Calculated properties

compound, symmetry, system, functional, remark, result, lab value
(110) Al2Ru surface, No. 139, 4.5 Å film, LDA, -, calculated band gap 0.00 eV, "bulk Al2Ru (Fddd): band gap = 0.3 eV (polycrystal, 95% dense, Arrhenius fit of resistivity above 500 K)"
(110) half-Heusler MnNiSb surface, No. 216, 10.4 Å film, PBE, -, mean distance to the nearest neighbour 2.504 Å; distance between the film's outermost nuclei 8.574 Å; shortest distance between two atoms 2.400 Å, -
CdZnSSe, R3m, "neutral S vacancy, 28-atom cell, from the pure elements", MACE-MPA-0 (machine-learned potential), -, formation energy 2.43 eV, -
(110) zincblende GeSi surface, -, "5.9 Å film, hydrogen-capped", vdW-DF-cx, -, calculated band gap 1.63 eV, "Si0.5Ge0.5 (alloy, amorphous): optical gap = 1.43 eV (film, hydrogenated a-Si,Ge:H, about 50 at.% Ge, magnetron sputtered, Tauc plot)"
3R-MoS2, No. 160, "free-standing 2D crystal, 3 layers", rev-vdW-DF2, doubtful, ionization energy 5.40 eV, "MoS2 (2H monolayer, P63/mmc): ionisation energy = 6.02 eV (monolayer, UPS)"
Ga2In2S3Se, No. 156, "neutral Ga-on-In antisite defect (Ga(In)) (next to 1 In and 3 Se), under +1.5% of biaxial strain in the (0001) plane, 32-atom cell, from the pure elements", vdW-DF-cx, doubtful: it includes the strain energy of another functional's geometry, formation energy -0.26 eV, -
KLiAgI3, Pmm2, "neutral Li vacancy, 24-atom cell, from the pure elements", PBEsol, -, formation energy 2.88 eV, -
ZrMoS4, P-6m2, "P substituting for S (next to 3 Mo), 1 in 16", LDA, doubtful: it includes the strain energy of another functional's geometry, substitution energy 1.56 eV, -
delta-WN, P-6m2, "(11-20) surface, 5.7 Å film", PBE, -, density of states within about 0.2 eV of the Fermi level 0.344 states/eV per atom, -
alpha-MoSi2, No. 139, -, LDA, -, density of states within about 0.4 eV of the Fermi level 0.122 states/eV per atom, -
C3PbSn2, No. 156, "substitutional In impurity at the Sn site (In(Sn)) (site 2 of 2), 1 in 8", LDA, doubtful: it includes the strain energy of another functional's geometry, substitution energy 0.97 eV, -
(001) NiSi surface, No. 59, 14.0 Å film, PBE, -, density of states within about 0.2 eV of the Fermi level 0.388 states/eV per atom, -
HgLiMgPd, No. 216, "substitutional Zn impurity at the Hg site (Zn(Hg)), 1 in 8", PBE, -, density of states within about 0.4 eV of the Fermi level 0.337 states/eV per atom, -
GaAlSb2, R3m, "(11-20) surface, 8.8 Å film", PBE, -, surface energy 0.49 J/m², -
rocksalt LuSe, -, -, PBEsol, -, lattice constant a 5.549 Å; density 9.870 g/cm³; mean distance to the nearest neighbour 2.775 Å; shortest distance between two atoms 2.775 Å, a = 5.576 Å (diffraction)
Ge2N4Si, No. 11, -, WC, doubtful: it includes the strain energy of another functional's geometry, formation energy -0.56 eV per atom, -